Calculated properties

| Formula | Symmetry | Case | Theory | Remark | Result | measured |
|---|---|---|---|---|---|---|
| rhombohedral CoAsO₃ | No. 161 | - | PBEsol | - | mean atomic volume 10 Å³/atom | - |
| HfSnS2Se2 | P3m1 | at 2 GPa | LDA | - | mean atomic volume 22 Å³/atom | - |
| bismuth chloride (BiCl₃) | - | 2D sheet | SCAN | - | VBM depth below vacuum 8.2 eV | - |
| β-magnesium silicide | - | - | PET-MAD-S 1.6+D3(BJ) (machine-learned potential) | - | GH 51.44 GPa; aggregate Young's modulus Y (VRH) 121.2 GPa; C11 132.7 GPa; C12 27.68 GPa; C44 50.75 GPa; Poisson's ratio from the Hill-averaged bulk and shear moduli 0.178 | shear modulus = 47.6 GPa (Voigt average from measured stiffnesses), Young's modulus = 120 GPa (antifluorite), C11 = 121 GPa (single crystal, 298 K, adiabatic), C12 = 22 GPa (single crystal, 298 K, adiabatic), C44 = 46.4 GPa (single crystal, 298 K, adiabatic), Poisson's ratio = 0.18 |
| ZrSn₃S₈ | - | 2D sheet, -2.4% biaxial strain in its plane | PBE | - | conduction band minimum below the vacuum level 5.9 eV | - |
| YSc2InN4 | I-4m2 | - | PBEsol | - | average electron effective mass 0.28 m0 | - |
| AuO2 | Fmmm | +1.5% biaxial strain in the (001) plane | r2SCAN+rVV10 | - | maximum distance from O to its first-shell neighbors 1.966 Å; lattice strain Δd/d0 of the (001) planes -1.493 % | - |
| trigonal BaSr₂Ti₃O₉ | No. 164 | - | PBE | - | heat of formation -3.1 eV per atom | - |
| trigonal GeInSb₃S₇ | No. 156 | - | LDA (VWN) | - | average electron effective mass 0.22 m0 | - |
| rhombohedral GdGa₃O₆ | No. 146 | - | SevenNet-l3i5 (machine-learned potential) | - | GH 58.55 GPa; aggregate Young's modulus Y (VRH) 155.8 GPa; C11 275.3 GPa; C12 147.0 GPa; C13 87.08 GPa; C33 212.9 GPa | - |
| orthorhombic W₅Mo₂ | No. 69 | - | EAM (force field) | - | lowest zone-centre optic mode frequency (negative when imaginary) 59.12 cm⁻¹ | - |
| tetragonal KMgP | No. 129 | - | r2SCAN | without LO-TO splitting | maximum zone-center phonon frequency (no LO-TO splitting) 349 cm⁻¹ | - |
| trigonal In₂NP | No. 156 | - | r2SCAN | - | heat of formation 0.0 eV per atom | - |
| Pb2BiTaO6 | P4/mmm | - | PBEsol | doubtful: it includes the strain energy of another functional's geometry | heat of formation -1.6 eV per atom | - |
| AuReO4 | I41/a | - | PBEsol+U | - | mean atomic volume 13 Å³/atom | - |
| cubic LaBaAlTiO₆ | No. 216 | - | SCAN | - | mean atomic volume 12 Å³/atom | - |
| tetragonal Sr₄P₂O | No. 139 | on the lattice of Sr4As2O | PBE+D3(BJ) | - | calculated VBM–CBM gap 1.3 eV | - |
| hexagonal TaMoS₄ | No. 187 | -0.75% biaxial strain in the (0001) plane | rev-vdW-DF2 | - | mean atomic volume 18 Å³/atom | - |
| tetragonal IrNiSi₄ | No. 123 | - | MACE-MPA-0 (machine-learned potential) | - | lowest zone-centre optic mode frequency (negative when imaginary) 106.8 cm⁻¹ | - |
| AlB2-type hafnium diboride | No. 191 | - | optB88-vdW | - | mean atomic volume 10 Å³/atom | volume = 9.90 Å³/atom (diffraction) |
| tetragonal BaCrO₂ | No. 123 | -3% biaxial strain in the (001) plane | PET-OMat-S (machine-learned potential) | doubtful: it relaxed to a cell whose proportions differ from the given one's by over 8% | energy difference ΔE with respect to the unstrained lattice 25.22 meV/atom; mean in-plane stress (negative in compression) -8.464 GPa | - |
| trigonal Ti₃Ta₃Al₂C₄ | No. 156 | - | MACE-MPA-0 (machine-learned potential) | - | heat of formation -0.7 eV per atom | - |
| GeBi2Se4 | R-3m | - | LDA | - | C33 78.11 GPa; C44 24.92 GPa; Poisson's ratio from the Hill-averaged bulk and shear moduli 0.353; polycrystalline longitudinal sound velocity 3.219 km s⁻¹; transverse elastic wave velocity in the polycrystal 1.532 km s⁻¹; elastic Debye temperature θD 177.2 K | - |
| rhombohedral CaB₂PtO₆ | No. 148 | +1.5% biaxial strain in the (10-10) plane, other dimensions held | PBE | - | energy difference ΔE with respect to the unstrained lattice 3.610 meV/atom; mean in-plane stress (negative in compression) 3.886 GPa | - |
| monoclinic Li₂AgF₃ | No. 12 | - | WC | - | heat of formation -2.3 eV per atom | - |
| monoclinic ordered In₀.₆₂₅Ga₀.₃₇₅Se₀.₆₂₅S₀.₃₇₅ | No. 6 | +3% biaxial strain in the (001) plane, other dimensions held | r2SCAN+D3(BJ) | - | average nearest-neighbor distance 2.522 Å; smallest first-neighbour distance of gallium 2.377 Å; maximum distance from Ga to its first-shell neighbors 2.639 Å | - |
| tetragonal Ti₃NbN₄ | No. 139 | +1% biaxial strain in the (110) plane | PBE | - | mean atomic volume 10 Å³/atom | - |
| monoclinic antimony sulfoiodide (SbSI) | No. 11 | - | HSE06@PBE | - | calculated VBM–CBM gap 2.0 eV | SbSI (phase not stated): optical gap = 1.88 eV (single crystal, light polarized parallel to spontaneous polarization, optical absorption) |
| hcp gold | No. 194 | +5.4% shear strain between [1-100] and [0001] | PBEsol | - | DOS near EF (about ±0.2 eV) 0.314 states/eV per atom; Fermi velocity averaged over the Fermi surface 12.50 10⁵ m/s | - |
| rhombohedral ZnMnSe₂ | No. 160 | on the lattice of CdMnSe2 | PBE | - | magnetic moment per atom 1.2 μB per atom | - |
| ordered W₀.₅Mo₀.₅Se₂ | - | 2D sheet, +1% biaxial strain in its plane | LDA | - | VBM depth below vacuum 5.4 eV | - |
| orthorhombic BiP₃Se₂Te₄ | No. 44 | - | MACE-MPA-0 (machine-learned potential) | - | lowest zone-centre optic mode frequency (negative when imaginary) -120.8 cm⁻¹ | - |